{"compound": "pyrite-type palladium diselenide", "system": "-0.75% biaxial strain in the (110) plane", "method": "PBEsol", "N(E) within ~0.4 eV of E_F [states/eV per atom]": 0.577, "elastic strain energy [meV atom⁻¹]": 0.825, "half-trace of the in-plane stress tensor (compression negative) [GPa]": -0.905}
{"compound": "Ag (elemental silver)", "space_group": "I4/mmm", "method": "vdW-DF2", "N(E) within ~0.4 eV of E_F [states/eV per atom]": 0.269}
{"compound": "Mo3P (trimolybdenum phosphide)", "space_group": "I-42m", "system": "-0.75% uniaxial strain along [001]", "method": "PBEsol", "N(E) within ~0.4 eV of E_F [states/eV per atom]": 0.683, "elastic strain energy [meV atom⁻¹]": 0.879, "uniaxial stress (tension positive) [GPa]": -2.498}
{"compound": "Mo4S3Te5", "space_group": "Pm", "method": "vdW-DF-cx", "N(E) within ~0.4 eV of E_F [states/eV per atom]": 0.368}
{"compound": "Mo6NaSe8", "space_group": "R-3", "system": "+3% biaxial strain in the (10-10) plane", "method": "LAK", "N(E) within ~0.4 eV of E_F [states/eV per atom]": 0.461}
{"compound": "Nb3Ti4ZrN8", "space_group": "R3m", "system": "at 20 GPa", "method": "r2SCAN", "N(E) within ~0.4 eV of E_F [states/eV per atom]": 0.368}
{"compound": "In3NAsSb", "space_group": "P3m1", "method": "r2SCAN", "N(E) within ~0.4 eV of E_F [states/eV per atom]": 0.127}
{"compound": "NiCo2S4", "space_group": "Fd-3m", "system": "+3% uniaxial strain along [001]", "method": "SCAN", "N(E) within ~0.4 eV of E_F [states/eV per atom]": 0.497}
{"compound": "hexagonal Laves phase Fe2Ti", "system": "+1.2% uniaxial strain along [0001]", "method": "PBE", "remark": "doubtful", "N(E) within ~0.4 eV of E_F [states/eV per atom]": 1.139, "spin polarization P close to the Fermi level [%]": -8.24, "highest spin magnetic moment among all atomic sites [μ_B]": 1.683, "elastic strain energy [meV atom⁻¹]": 1.401, "uniaxial stress (tension positive) [GPa]": 3.144, "experimental value": "Fe2Ti (P63/mmc): ordered moment 1.4 μB (for Fe, the largest, on the 6h site, at 4 K)"}
{"compound": "thiospinel Ti2CuS4", "space_group": "Fd-3m", "system": "-2% biaxial strain in the (001) plane", "method": "LDA", "remark": "doubtful", "N(E) within ~0.4 eV of E_F [states/eV per atom]": 0.439}
{"compound": "MgCa", "space_group": "Pm-3m", "method": "LDA", "N(E) within ~0.4 eV of E_F [states/eV per atom]": 0.778}
{"compound": "Ga6AsSb5", "space_group": "Pm", "system": "on the lattice of In6AsSb5", "method": "PBEsol", "remark": "doubtful", "N(E) within ~0.4 eV of E_F [states/eV per atom]": 0.105}
{"compound": "Ni3Li2SbO8", "space_group": "R-3m", "system": "+3% biaxial strain in the (0001) plane", "method": "PBE", "N(E) within ~0.4 eV of E_F [states/eV per atom]": 0.395, "spin polarization P close to the Fermi level [%]": 94.43, "highest spin magnetic moment among all atomic sites [μ_B]": 0.771}
{"compound": "Ge7SiC8", "space_group": "P3m1", "method": "rev-vdW-DF2", "N(E) within ~0.4 eV of E_F [states/eV per atom]": 0.171}
{"compound": "Ni2PtGeSi2", "space_group": "Pmm2", "method": "r2SCAN", "N(E) within ~0.4 eV of E_F [states/eV per atom]": 0.249}
{"compound": "Pd4GeSi", "space_group": "P-6", "method": "r2SCAN", "N(E) within ~0.4 eV of E_F [states/eV per atom]": 0.209}
{"compound": "TiTe2 (titanium ditelluride)", "system": "2D sheet, on the lattice of MoTe2", "method": "PBE", "N(E) within ~0.4 eV of E_F [states/eV per atom]": 0.570}
{"compound": "VWO5", "space_group": "Pmn21", "method": "LDA", "N(E) within ~0.4 eV of E_F [states/eV per atom]": 0.231, "spin polarization P close to the Fermi level [%]": 62.72, "highest spin magnetic moment among all atomic sites [μ_B]": 0.734}
{"compound": "SnSi5C3Ge3", "space_group": "P3m1", "system": "+1% uniaxial strain along [0001]", "method": "PBEsol+D3(BJ)", "N(E) within ~0.4 eV of E_F [states/eV per atom]": 0.144}
{"compound": "Ti3WO8", "space_group": "P2/m", "system": "at 7.5 GPa", "method": "PBEsol", "N(E) within ~0.4 eV of E_F [states/eV per atom]": 0.383}
{"compound": "VHfSSe3", "space_group": "P3m1", "system": "+1% uniaxial strain along [1-100]", "method": "vdW-DF2", "N(E) within ~0.4 eV of E_F [states/eV per atom]": 0.449, "spin polarization P close to the Fermi level [%]": 67.65, "highest spin magnetic moment among all atomic sites [μ_B]": 1.401}
{"compound": "NbTaHf2C4", "space_group": "I4/mmm", "method": "PBE", "N(E) within ~0.4 eV of E_F [states/eV per atom]": 0.283}
{"compound": "Ti5Hf2N7", "space_group": "C2/m", "system": "C2/m order with 52% unlike pairs", "method": "r2SCAN", "N(E) within ~0.4 eV of E_F [states/eV per atom]": 0.411}
{"compound": "Re3VZrHf", "space_group": "P6_3mc", "method": "LDA", "N(E) within ~0.4 eV of E_F [states/eV per atom]": 0.817}